According to PET-OMAD-S+D3(BJ) (machine-learned potential), InAlO3 [R3m] (-0.5% biaxial strain in the (0001) plane) has a V/N of 11 Å3/atom.
According to DFT (PBEsol), ZnO has a V/N of 12 Å3/atom. Experimentally, it has a volume of 11.80 Å³/atom (diffraction).